| Formula | Space group | System | expt. | Theory | Remark | Top optical phonon [cm-1] |
|---|---|---|---|---|---|---|
| Ta2W3C5 | P-6m2, No. 187 | - | - | HSE06 | without LO-TO splitting | 745 |
| ilmenite-type magnesium metagermanate | R-3, No. 148 | - | highest zone-centre phonon = 722 cm⁻¹ (powder, Raman and infrared spectroscopy) | r2SCAN | without LO-TO splitting | 714 |
| AlZnAgSc | F-43m, No. 216 | +2% biaxial strain in the (001) plane | - | MACE-MPA-0 (machine-learned potential) | without LO-TO splitting | 235 |
| Pt3W2 | I4/mmm, No. 139 | - | - | r2SCAN | without LO-TO splitting | 192 |
| Sn2ZnNiO6 | R3, No. 146 | - | - | PBEsol | without LO-TO splitting | 589 |
| B20 manganese monosilicide | - | +0.75% biaxial strain in the (001) plane | unstrained MnSi (P213): highest zone-centre phonon = 452 cm⁻¹ (single crystal, 17 K, Raman scattering) | r2SCAN | without LO-TO splitting | 440 |
| Mo8W2NbTa | P-1, No. 2 | - | - | MACE-MPA-0 (machine-learned potential) | without LO-TO splitting | 254 |
| CuAcSeO6 | P312, No. 149 | on the lattice of AcCuTeO6 | - | PBEsol | without LO-TO splitting | 648 |